Simulation summary

| Compound | Space group | Method | Result | experiment |
|---|---|---|---|---|
| CuMgScTe3 | P21/m | DFT-HSE06 | calculated E_gap 1.00 eV | - |
| BaHgSe2 | Pmc2_1, no. 26 | DFT-r2SCAN | r²SCAN bandgap excluding SOC 1.18 eV | band gap 1.56 eV (optical diffuse reflectance spectroscopy) |
| Ir5In6 | Immm | DFT-r2SCAN | σ_abs/V for a small spherical nanoparticle in water at λ = 400–700 nm 19 μm²/μm³; σ_abs/V for a small spherical nanoparticle in water at λ = 700–1350 nm 5.2 μm²/μm³ | - |
| BaTiP2S8 | P-3 | DFT-r2SCAN | mean Bader atomic volume of barium 27.0 Å^3; mean Bader atomic volume of titanium 9.1 Å^3; mean Bader atomic volume of phosphorus 10.5 Å^3; mean Bader atomic volume of sulfur 26.2 Å^3 | - |